Computed values

(001)-oriented RuTiGe surface [P4/nmm], 18.2 Å film by GGA-PBEsol -> average nearest-neighbour interatomic distance 2.581 Å, film thickness (nucleus to nucleus) 15.49 Å, minimum atomic pair distance r_min 2.549 Å
(110)-oriented NiFeBeSi surface [F-43m], 5.7 Å film by GGA-PBEsol (remark: doubtful) -> average nearest-neighbour interatomic distance 2.280 Å, film thickness (nucleus to nucleus) 3.929 Å, minimum atomic pair distance r_min 2.249 Å
SrAl4 [I4/mmm], (100) surface, 8.8 Å film by GGA-PBEsol -> average nearest-neighbour interatomic distance 2.794 Å, film thickness (nucleus to nucleus) 6.983 Å, minimum atomic pair distance r_min 2.610 Å
AuGe2, (311) thin film, about 8 Å thick, with In for the outermost Ge by GGA-PBEsol -> average nearest-neighbour interatomic distance 2.601 Å, vertical height h between the lowest and highest atoms 6.777 Å, first-neighbor distance from a substitutional site to the film's host atoms 2.846 Å
(11-20)-oriented HfTiCN surface [R3m], 4.7 Å film by GGA-PBEsol -> average nearest-neighbour interatomic distance 2.099 Å, film thickness (nucleus to nucleus) 3.228 Å, minimum atomic pair distance r_min 2.074 Å
aluminum arsenide (AlAs), (110) thin film, about 14 Å thick, with Sb for the outermost As by GGA-PBEsol -> average nearest-neighbour interatomic distance 2.466 Å, vertical height h between the lowest and highest atoms 13.08 Å, first-neighbor distance from a substitutional site to the film's host atoms 2.588 Å
CoAl [R-3m], (11-20) surface, 9.4 Å film by GGA-PBEsol -> average nearest-neighbour interatomic distance 2.427 Å, film thickness (nucleus to nucleus) 8.233 Å, minimum atomic pair distance r_min 2.327 Å
(11-20)-oriented MgGaScO4 surface [R3m], 6.7 Å film by GGA-PBE -> average nearest-neighbour interatomic distance 1.940 Å, film thickness (nucleus to nucleus) 5.308 Å, minimum atomic pair distance r_min 1.870 Å
zirconium tetrachloride (ZrCl4) [P2/c] by PBE+D3(BJ) (remark: doubtful) -> average nearest-neighbour interatomic distance 2.392 Å, cell length a 6.297 Å; vs measured: a = 6.361, b = 7.407, c = 6.256 Å (X-ray diffraction, on the paper's own axes)
Ag2Tl2AsCl [Pmn21], (100) surface, 4.6 Å film by GGA-PBE -> average nearest-neighbour interatomic distance 2.694 Å, film thickness (nucleus to nucleus) 3.400 Å, minimum atomic pair distance r_min 2.461 Å
(001)-oriented ordered Zr0.5Ti0.5O2 surface [P21], 10.3 Å film by GGA-PBE -> average nearest-neighbour interatomic distance 1.971 Å, film thickness (nucleus to nucleus) 9.415 Å, minimum atomic pair distance r_min 1.868 Å
(100)-oriented GaRbF4 surface [I-4m2], 3.7 Å film by LDA -> average nearest-neighbour interatomic distance 2.033 Å, film thickness (nucleus to nucleus) 2.326 Å, minimum atomic pair distance r_min 1.833 Å
(111)-oriented face-centered cubic nickel surface, 17.8 Å film by LDA -> average nearest-neighbour interatomic distance 2.413 Å, film thickness (nucleus to nucleus) 15.77 Å, minimum atomic pair distance r_min 2.402 Å
(100)-oriented Al4CuAu surface [I422], 6.2 Å film by GGA-PBEsol -> average nearest-neighbour interatomic distance 2.482 Å, film thickness (nucleus to nucleus) 4.356 Å, minimum atomic pair distance r_min 2.451 Å
Ta2N [I41/amd], (110) surface, 4.6 Å film by GGA-PBEsol -> average nearest-neighbour interatomic distance 2.019 Å, film thickness (nucleus to nucleus) 3.098 Å, minimum atomic pair distance r_min 1.955 Å
B11 TiAg [P4/nmm], (100) surface, 7.3 Å film by GGA-PBE -> average nearest-neighbour interatomic distance 2.780 Å, film thickness (nucleus to nucleus) 5.915 Å, minimum atomic pair distance r_min 2.661 Å
CaZn2Ge2 [P4/nmm], (100) surface, 8.5 Å film by GGA-PBEsol -> average nearest-neighbour interatomic distance 2.617 Å, film thickness (nucleus to nucleus) 6.623 Å, minimum atomic pair distance r_min 2.434 Å
(010)-oriented ordered Zr0.5Ti0.5C surface [Pmmn], 7.2 Å film by GGA-PBEsol -> average nearest-neighbour interatomic distance 1.944 Å, film thickness (nucleus to nucleus) 5.985 Å, minimum atomic pair distance r_min 1.589 Å
(110)-oriented chalcopyrite silver gallium selenide surface [I-42d], 4.2 Å film by r²SCAN -> average nearest-neighbour interatomic distance 2.394 Å, film thickness (nucleus to nucleus) 3.332 Å, minimum atomic pair distance r_min 2.336 Å
InGa2AlSb4 [P3m1], (11-20) surface, 11.0 Å film by GGA-PBEsol -> average nearest-neighbour interatomic distance 2.662 Å, film thickness (nucleus to nucleus) 9.730 Å, minimum atomic pair distance r_min 2.603 Å
MoNi3 [Pmmn], (100) surface, 8.4 Å film by GGA-PBEsol -> average nearest-neighbour interatomic distance 2.455 Å, film thickness (nucleus to nucleus) 6.204 Å, minimum atomic pair distance r_min 2.433 Å
(010)-oriented SnBaS2 surface [P21/c], 18.7 Å film by r²SCAN -> average nearest-neighbour interatomic distance 2.698 Å, film thickness (nucleus to nucleus) 15.38 Å, minimum atomic pair distance r_min 2.514 Å
(110)-oriented ordered Mg0.5Cd0.25Zn0.25O surface [P4mm], 6.6 Å film by GGA-PBEsol -> average nearest-neighbour interatomic distance 2.101 Å, film thickness (nucleus to nucleus) 4.806 Å, minimum atomic pair distance r_min 2.037 Å
(100)-oriented BaLi2Si surface [Pmmn], 7.0 Å film by GGA-PBE -> average nearest-neighbour interatomic distance 2.792 Å, film thickness (nucleus to nucleus) 4.971 Å, minimum atomic pair distance r_min 2.555 Å
(100)-oriented CdTl2GeTe4 surface [I-42m], 12.5 Å film by r²SCAN -> average nearest-neighbour interatomic distance 2.864 Å, film thickness (nucleus to nucleus) 11.44 Å, minimum atomic pair distance r_min 2.592 Å
(100)-oriented D023 zirconium trialuminide surface, 10.0 Å film by r²SCAN -> average nearest-neighbour interatomic distance 2.821 Å, film thickness (nucleus to nucleus) 8.352 Å, minimum atomic pair distance r_min 2.780 Å
(11-20)-oriented 2H delafossite copper indium oxide surface, 8.3 Å film by GGA-PBEsol -> average nearest-neighbour interatomic distance 1.895 Å, film thickness (nucleus to nucleus) 6.605 Å, minimum atomic pair distance r_min 1.807 Å
β-Sn [I41/amd], (110) surface, 6.2 Å film by GGA-PBEsol -> average nearest-neighbour interatomic distance 2.973 Å, film thickness (nucleus to nucleus) 3.986 Å, minimum atomic pair distance r_min 2.973 Å
Si2CGe [R3m], (11-20) surface, 5.0 Å film by GGA-PBEsol -> average nearest-neighbour interatomic distance 1.998 Å, film thickness (nucleus to nucleus) 4.698 Å, minimum atomic pair distance r_min 1.807 Å
ZnBi [Pbca], (001) surface, 8.5 Å film by GGA-PBE -> average nearest-neighbour interatomic distance 2.670 Å, film thickness (nucleus to nucleus) 6.351 Å, minimum atomic pair distance r_min 2.587 Å
MnNiCl2I2 [Cm], sheet, 2 layers by rev-vdW-DF2 -> average nearest-neighbour interatomic distance 2.561 Å, vertical height h between the lowest and highest atoms 9.217 Å, mean interlayer distance 6.221 Å
(110)-oriented Cu2Co surface [C2/m], 9.4 Å film by GGA-PBEsol -> average nearest-neighbour interatomic distance 2.387 Å, film thickness (nucleus to nucleus) 8.456 Å, minimum atomic pair distance r_min 2.248 Å